DFT results

| compound | symmetry | system | theory | remark | average volume per atom [A^3/atom] | observed |
|---|---|---|---|---|---|---|
| ZrAl2SrO6 | R32 | - | rigid-ion Morse (force field) | - | 10.4 | - |
| ZnCu2GeS2Se2 | Fmm2 | - | SOGGA11 | - | 20.4 | - |
| Al4PtNiCo10 | Imm2 | - | EAM (force field) | - | 12.4 | - |
| InCu6Au | P-6m2 | - | r2SCAN | - | 13.4 | - |
| IrSr2O4 | P4/mmm | - | r2SCAN | - | 16.5 | IrSr2O4 (I41/acd): volume 13.89 Å³/atom (diffraction) |
| β-MnO2 | P42/mnm | +1.5% biaxial strain parallel to (001) | MACE-MPA-0 (machine-learned potential) | - | 10.0 | unstrained MnO2 (P42/mnm): volume 9.21 Å³/atom (diffraction) |
| AlInTe2 | R-3m | - | PBEsol | - | 27.3 | - |
| B1 SrS | - | - | PBEsol | - | 26.7 | volume 27.26 Å³/atom (diffraction) |
| La2YMn4Sn4 | Immm | at 6 GPa | r2SCAN | not the ground state | 22.3 | - |
| VGaSe4 | Pnc2 | - | PET-OMAD-S (machine-learned potential) | - | 20.1 | - |
| SnFeMn | Pnma | -2.4% biaxial strain parallel to (001) | MACE-MPA-0 (machine-learned potential) | - | 15.1 | - |
| Ru3LiC | Pm-3m | - | PBEsol | - | 12.5 | - |
| Zr3GeO8 | I-42m | -1.6% [001] uniaxial strain | HSE06 | - | 10.8 | unstrained Zr3GeO8 (I-42m): volume 10.91 Å³/atom (diffraction) |
| MnGa2BiO8 | Cmmm | - | r2SCAN | - | 10.6 | - |
| Sr2RuCuZn6 | C2/m | +1% biaxial strain in the (001) plane | PBEsol | - | 20.2 | - |
| Al8Ti | I4/mmm | - | rev-vdW-DF2 | - | 16.4 | - |
| Y4PSe2S | P2/m | - | WC | - | 22.2 | - |
| HgCdGe2P3As | P1 | - | PET-OMat-S (machine-learned potential) | - | 24.0 | - |
| NiPd2RuSi4 | Pm | -0.5% [010] uniaxial strain | PET-MAD-S 1.6 (machine-learned potential) | - | 13.6 | - |
| C4H12F2CuN20 | P4nc | - | r2SCAN+D3(BJ)-ATM | - | 9.0 | - |
| corundum-type In2S3 | - | -0.5% [11-20] uniaxial strain | PBEsol | - | 21.9 | unstrained In2S3 (R-3c): volume 21.83 Å³/atom (diffraction) |
| V6Cr2Mo3In | Immm | at 9 GPa | r2SCAN | - | 13.5 | - |
| AgCaAs | P63mc | - | WC | - | 21.4 | AgCaAs (P-62m): volume 21.32 Å³/atom (diffraction) |
| Au7CoSi2 | I4/mmm | - | r2SCAN | - | 17.3 | - |
| CB4Cl6O | R3m | - | HSE06+D3 | - | 23.0 | volume 22.69 Å³/atom (292 K, diffraction) |
| Sn2Ge3SSe4 | R3m | +1.2% biaxial strain parallel to (10-10) | MACE-MPA-0 (machine-learned potential) | - | 25.1 | - |
| CuCsO | I4/mmm | - | r2SCAN | - | 24.5 | CuCsO (Ama2): volume 25.60 Å³/atom (diffraction) |
| InGaAl2P4 | R3m | - | rSCAN | - | 21.6 | - |
| MnFe4Ni3 | Pmm2 | - | MACE-MPA-0 (machine-learned potential) | - | 11.4 | - |
| AlTl8 | I4/mmm | - | LDA | - | 26.6 | - |
| SiP | C2/m | - | rev-vdW-DF2 | - | 20.2 | SiP (Cmc21): volume 20.64 Å³/atom (293 K, diffraction) |
| Cu3Ni2 | Immm | +1% biaxial strain parallel to (100) | MEAM (force field) | - | 11.6 | - |